## Rb<sub>2</sub>V<sub>2</sub>O<sub>3</sub>S<sub>2</sub> (space group C2/m)
r²SCAN+rVV10 results
cell volume per atom: 19.1 Å³ per atom

## TmZn<sub>3</sub> (space group Pnma)
r²SCAN results
cell volume per atom: 17.4 Å³ per atom

## Cs<sub>2</sub>CuAuCl<sub>6</sub> (space group I4/mmm)
HSE results
cell volume per atom: 30.9 Å³ per atom

## double perovskite Ba<sub>2</sub>YRuO<sub>6</sub>
r²SCAN results
cell volume per atom: 14.6 Å³ per atom
measured: volume = 14.50 Å³/atom (diffraction)